formula  symmetry  system  observed  theory  remark  result
tetragonal Al3Cu2Ni  P4/mmm, #123  (1 1 0) facet, 10.4 Å slab  -  vdW-DF3-opt1  doubtful  DOS within ~0.2 eV of E_F 0.289 states/eV per atom
monoclinic Ni3Pd  C2/m, #12  (0 1 0) facet, 7.7 Å slab  -  MEAM (force field)  -  γ_surf 1.83 J m-2
orthorhombic Bi2Ca3NaH  Immm, #71  (0 1 0) facet, 9.4 Å slab  -  HSE06  -  computed direct gap E_g,dir 0.952 eV
Cs2K2CdP2  R-3m  -  -  MS2  doubtful: it includes the strain energy of another functional's geometry  formation energy from the elements -0.36 eV atom⁻¹
orthorhombic MgGeN2  -  Sn_{Ge}, sublattice concentration 1/8  MgGeN2 (Pna21): band gap 4.28 eV (film, optical transmittance)  PBEsol  -  computed largest spacing between adjacent energy levels near the Fermi level 2.442 eV; computed E_gap (HOMO-LUMO) 2.442 eV
orthorhombic CoNbP  Pnma, #62  (0 1 0) facet, 7.1 Å slab  -  PBEsol  -  work function φ 4.43 eV
tetragonal Ag2CaGe2  I4/mmm, #139  (1 0 0) facet, 6.4 Å slab  -  PBEsol  -  γ_surf 1.02 J m-2
rhombohedral Cu2MgSe2  R-3m, #166  (11-20) facet, 7.8 Å slab  -  HSEsol  -  computed direct gap E_g,dir 1.776 eV
cubic AlOsMoLi  F-43m, #216  (1 1 0) facet, 6.4 Å slab  -  HSE06  -  DOS within ~0.2 eV of E_F 0.569 states/eV per atom
orthorhombic PtFe  Pmma, #51  V_{Pt}[0], 32-site supercell  -  TASK  -  DOS within ~0.4 eV of E_F 0.725 states/eV per atom; total spin moment m_s of the cell 0.016 μ_B; maximum atom-resolved spin moment 3.410 μ_B
orthorhombic Ag2PO4  Fddd, #70  (0 0 1) facet, 11.8 Å slab  -  HSEsol  doubtful: it includes the strain energy of another functional's geometry  γ_surf 0.75 J m-2
tetragonal Nb5Te4  I4/m, #87  Al_{Nb} (7-fold site), with 20% aluminum  -  optB88-vdW  -  DOS within ~0.4 eV of E_F 0.552 states/eV per atom
monoclinic Ga5In2As6Sb  Cm, #8  H_{i}[0], 42-atom host supercell, chemical potentials taken from the elemental phases  -  PBEsol  doubtful  formation enthalpy 1.46 eV
hexagonal Rh3ZrGe2  P63/mmc, #194  -  -  MACE-MPA-0 (machine-learned potential)  -  formation energy from the elements -0.78 eV atom⁻¹
double perovskite OsCoSr2O6  I4/m, #87  (1 0 0) facet, 5.5 Å slab  -  r2SCAN  -  ionisation energy 3.98 eV
trigonal WTa2TiN4  P3m1, #156  Sb_{Ta} (site 2 of 2), with 25% antimony  -  PBEsol  -  DOS within ~0.4 eV of E_F 0.306 states/eV per atom
Mg3Ni2Ga  Fd-3m  neutral Mg-on-Ni antisite, 24-atom cell, from the pure elements  -  r2SCAN  -  formation enthalpy 1.15 eV
cubic CoCaNaH6  F-43m, #216  (1 1 0) facet, 7.3 Å slab  -  HSEsol  -  ionisation energy 6.42 eV
monoclinic Mn2Ba2As2O  C2/m, #12  Cl_{O}, sublattice concentration 1/4  -  PBEsol  doubtful  total spin moment m_s of the cell 0.000 μ_B; maximum atom-resolved spin moment 3.310 μ_B
BaSr2CaSb2O  I4mm  (100) surface, 12.3 Å film  -  PBEsol  -  γ_surf 0.72 J m-2
rhombohedral ZrSrPI  R3m, #160  Na_{Sr}, sublattice concentration 1/7  -  HSE06  doubtful: it includes the strain energy of another functional's geometry  substitution energy 0.72 eV
hexagonal In2RhY6  P-62m, #189  -  -  HSE06  -  DOS within ~0.4 eV of E_F 1.016 states/eV per atom
tetragonal Mo4Ti3HfN4  I4mm, #107  -  -  PBEsol  -  compression modulus 267 GPa
rhombohedral Ga2Zn2Ca2Ba  R-3m, #166  V_{Ga}[0], 28-site supercell  -  EV93  doubtful: the average over energy may be far from the value at the Fermi level itself, and can even change the other way  DOS within ~0.4 eV of E_F 0.501 states/eV per atom